Compound & Space group & System & Method & Atomic volume [Å³ per atom] & experiment \\
\hline
alpha-MoNa$_2$O$_4$ & - & +2% (001) biaxial strain & BLYP & 14.8 & unstrained MoNa2O4 (Fd-3m): volume = 13.50 Å³/atom (298 K, diffraction) \\
monoclinic TaZrHfN$_3$ & P2$_1$/m, monoclinic & - & DFT-PBE & 11.5 & - \\
orthorhombic Al$_3$Pt$_5$ & Pbam, orthorhombic & -1.2% (001) biaxial strain & MEAM (force field) & 14.2 & - \\
4H-ZnS & P6$_3$mc, hexagonal & +1.5% (0001) biaxial strain & DFT (r2SCAN) & 20.0 & unstrained ZnS (4-layer polytype, P63mc): volume = 19.81 Å³/atom (diffraction) \\
BaHgF4 & R-3m & at 8 GPa & PET-OMat-S (machine-learned potential) & 16.2 & - \\
GeSi3 & Cm & -1.5% uniaxial strain along [100] & DFT-PBEsol & 20.6 & - \\
RbTeSeO6 & Imma & - & DFT-PBE & 14.5 & - \\
rhombohedral AlBN$_2$ & R3m, rhombohedral & - & PET-OMAD-S (machine-learned potential) & 8.2 & - \\